First-principles data

zinc-blende MgSe
functional: TASK
calculated band gap: 5.0 eV
experiment: band gap = 4.05 eV (zinc blende, 300 K)

γ-GaSe in R3m, +1.5% shear strain between [11-20] and [1-100]
functional: HSE06+D3
calculated band gap: 1.9 eV
experiment: unstrained GaSe (R3m): band gap = 2.0 eV

trigonal Ba$_{3}$SrNb$_{2}$O$_{9}$ in P-3m1, trigonal, biaxial ε$_{∥}$ = -1.2%, (0001) plane
functional: M08-SO
calculated band gap: 7.5 eV

Li2PbSe3 in Imm2
functional: B3LYP
calculated band gap: 1.5 eV

orthorhombic ordered Sc$_{0.25}$In$_{0.5}$Al$_{0.25}$N in Cmmm, orthorhombic, under uniaxial strain of -1% in the [001] direction
functional: DD-RSH-CAM
calculated band gap: 2.2 eV

tetragonal ordered CaS$_{0.5}$Se$_{0.5}$ in P4/mmm, tetragonal, biaxial ε$_{∥}$ = +0.75%, (001) plane
functional: HSE06
calculated band gap: 3.2 eV

wurtzite InP, (10-10) biaxial strain, ε$_{∥}$ = -4.5%, ε$_{⊥}$ = 0
functional: PBEsol
calculated band gap: 0.9 eV
experiment: InP (P63mc): band gap = 1.42 eV (nanostructure, 300 K, photoluminescence)

tetragonal Y$_{2}$NbVO$_{8}$ in I-4, tetragonal
functional: HSE06
calculated band gap: 4.5 eV

orthorhombic BaZrF$_{6}$ in Cmme, orthorhombic, (001) biaxial strain, ε$_{∥}$ = +3%, ε$_{⊥}$ = 0
functional: evGW@r2SCAN
calculated band gap: 11.7 eV

tetragonal Sc$_{2}$GaN$_{3}$ in I4/mmm, tetragonal, biaxial ε$_{∥}$ = +2%, (001) plane
functional: HSE06
calculated band gap: 1.5 eV

tetragonal Mg$_{4}$InSn in P4/mmm, tetragonal
functional: LDA
calculated band gap: 0.0 eV

cubic NaYRuH$_{6}$ in F-43m, cubic
functional: DD-RSH-CAM+SOC
calculated band gap: 4.9 eV

tetragonal ordered ZnSe$_{0.5}$S$_{0.5}$ in P-4m2, tetragonal
functional: HSE06
calculated band gap: 2.8 eV

rhombohedral Ag$_{3}$AuSe$_{2}$ in R32, rhombohedral
functional: r2SCAN
calculated band gap: 0.2 eV
experiment: Ag3AuSe2 (I4132): band gap = 0.9 eV (powder, diffuse reflectance)

tetragonal FrInO$_{2}$ in I-42d, tetragonal, under uniaxial strain of -2% in the [100] direction
functional: DD-r2SCANH
calculated band gap: 4.4 eV

rhombohedral ordered Hg$_{0.75}$Zn$_{0.25}$S$_{0.25}$Te$_{0.75}$ in R3m, rhombohedral
functional: evGW0@r2SCAN
calculated band gap: 0.4 eV